Computed values

At the LAK level, CeB4 (space group P4/mbm) shows a spin moment of cerium of 0.63 μB. At the B3LYP level, YAuGe (space group P63mc) shows a formation enthalpy of -0.89 eV atom⁻¹. At the B3LYP level, Mn15Si26 (space group I-42d) shows a computed Eg of 0.43 eV. When Mn15Si26 (I-42d) is measured, the band gap is 0.7 eV (single crystal, thermal gap, extrapolated to 0 K, corrected for MnSi precipitates, resistivity vs temperature). According to B3LYP, paratellurite (TeO2) has a formation enthalpy of -0.94 eV atom⁻¹. As measured, it has a formation enthalpy of -322.4 kJ/mol, or -1.114 eV/atom (298 K). At the BEEF-vdW level, BiMn2O5 (space group Pbam) shows a G_iso of 65.1 GPa, an E (polycrystalline average) of 166 GPa, a ν (polycrystalline) of 0.276, a C11 of 140 GPa, a C12 of 92.5 GPa and a C13 of 68.5 GPa. According to PBEsol, double perovskite Sr2YTaO6 has a cell length a of 5.771 Å, a b-axis length of 5.862 Å, a unit-cell edge length c of 10.011 Å and an angle between the a and c axes of 124.99 degrees. At the vdW-DF-cx level, kamiokite (Fe2Mo3O8) shows a cell length a of 5.766 Å and a unit-cell edge length c of 9.806 Å. Experimentally, it has a = 5.781, c = 10.06 Å (kamiokite). At the r2SCAN+rVV10 level, gaspéite (NiCO3) shows a cell length a of 4.583 Å and a unit-cell edge length c of 14.525 Å. Experiment gives NiCO3 (R-3c) a = 4.598, c = 14.723 Å (calcite type, 299 K, X-ray diffraction). According to PBE0, stannite-type Cu2CoSnS4 (remark: without LO-TO splitting) has an ω_max(Γ) of 357 cm⁻¹. According to r2SCAN+D4, YbP (space group Fm-3m) has a V/N of 21.8 Å^3/atom. When it is measured, the volume is 21.39 Å³/atom (diffraction). At the RPBE level, CoCr2O4 spinel shows a cell length a of 8.443 Å. In the lab, CoCr2O4 (Fd-3m) shows a = 8.319 Å (spinel). At the r2SCAN+D3 level, α-KNO3 shows a formation enthalpy of -1.09 eV atom⁻¹. Experimentally, it has a formation enthalpy of -492.5 kJ/mol (298 K). According to MS2, TaCl4 (space group C2/m) has a formation enthalpy of -1.37 eV atom⁻¹. In the lab, it shows a formation enthalpy of -705 kJ/mol, or -1.461 eV/atom (monoclinic, 298 K). At the vdW-DF-cx level, kagome Fe3Sn2 shows a spin moment of iron of 2.10 μB. As measured, it has an ordered moment of 2.1 μB (single crystal, for Fe, 5 K, saturation magnetization per Fe). At the SCAN level, perovskite NaOsO3 shows a spin moment of osmium of 1.03 μB. As measured, it has an ordered moment of 1 μB (for Os, by neutrons and x-rays). At the AM05 level, HgCl2 (space group Pnma) (remark: it relaxed far from the starting structure) shows a cell length a of 22.617 Å, a b-axis length of 6.666 Å and a unit-cell edge length c of 4.092 Å. Experimentally, it has a = 12.735, b = 5.963, c = 4.325 Å (diffraction, on the paper's own axes). At the vdW-DF2 level, cubic BaF2 shows a C33 of 85.6 GPa, a C44 of 22.7 GPa and a C66 of 22.7 GPa. In the lab, it shows a C44 of 25.35 GPa (cubic, single crystal, 298 K). At the vdW-DF2 level, CdSb-type ZnSb shows a K0 of 30 GPa. When ZnSb (Pbca) is measured, the bulk modulus is 54.75 GPa (single crystal, 300 K, Hill average of ultrasonic elastic constants). According to B3LYP, MnP-type PtSi has a V/N of 15.8 Å^3/atom. In experiments on it, the volume is 14.95 Å³/atom (diffraction). According to vdW-DF2, Mo2N (space group I41/amd) has a C33 of 320 GPa, a C44 of 22.6 GPa and a C66 of 128 GPa. At the revPBE level, BiCuOSe (space group P4/nmm) shows a formation enthalpy of -0.56 eV atom⁻¹. At the PBEsol level, Ce6Si4S17 (space group P-1) shows a spin moment of cerium of 1.01 μB. According to PBE, Ba5In4Te4S7 (space group Imm2) has a formation enthalpy of -1.32 eV atom⁻¹. At the HSE06+D3 level, orthorhombic PtGe shows a V/N of 15.6 Å^3/atom. In experiments on it, the volume is 16.14 Å³/atom (diffraction). At the LDA level, Ba3MgNb2O9 (space group P-3m1) shows a formation enthalpy of -3.31 eV atom⁻¹. According to LDA, C15 GdPt2 has a V/N of 18.0 Å^3/atom. In the lab, it shows a volume of 18.54 Å³/atom (diffraction). At the r2SCAN+rVV10 level, Ca3Ga3TaSi2O14 (space group P321) shows a C33 of 236 GPa, a C44 of 37.6 GPa and a C66 of 41.5 GPa. As measured, Ca3Ga3TaSi2O14 (P321) has a C33 of 225.1 GPa (impedance and pulse-echo), a C44 of 41.7 GPa (296 K, at constant electric field) and a C66 of 40.6 GPa (impedance and pulse-echo). At the vdW-DF3-opt2 level, KI (space group Fm-3m) (remark: without LO-TO splitting) shows an ω_max(Γ) of 109 cm⁻¹. In the lab, KI (Fm-3m) shows a highest zone-centre phonon of 101 cm⁻¹ (film, far-infrared transmission). At the HSEsol level, MgIn2S4 (space group Imma) (remark: in the model cell's axes, which needn't be the real crystal's) shows a C11 of 135 GPa, a C12 of 42.1 GPa, a C13 of 68.9 GPa, a C33 of 103 GPa, a C44 of 42.4 GPa and a C66 of 17.1 GPa. At the revTPSS level, paraelectric CsH2PO4 shows a G_iso of 8.59 GPa, an E (polycrystalline average) of 22.5 GPa, a ν (polycrystalline) of 0.307, a C11 of 77.1 GPa, a C12 of 6.6 GPa and a C13 of 8.4 GPa. According to PBE, rocksalt YbSe has a V/N of 25.0 Å^3/atom. Experiment gives it a volume of 26.09 Å³/atom (diffraction). According to revTPSS, rock-salt TmAs (space group Fm-3m) has a cell length a of 5.688 Å. In experiments on it, a = 5.719 Å (NaCl structure).